Simulation summary

Compound & Symmetry & Case & Functional & V/N [A^3/atom] & observed \\
\hline
BaAu & R-3m & - & DFT (PBEsol) & 39.1 & BaAu (Pnma): volume = 32.83 Å³/atom (diffraction) \\
rock-salt GaP & Fm-3m & - & DFT (PBEsol) & 16.5 & GaP (F-43m): volume = 20.24 Å³/atom (diffraction) \\
orthorhombic Hg$_2$Zn$_3$S$_2$Te$_3$ & Imm2 & +2% uniaxial strain along [100] & Stillinger-Weber (force field) & 26.8 & - \\
orthorhombic HfNb$_2$Mo$_3$ & Amm2 & - & r2SCAN meta-GGA & 17.2 & - \\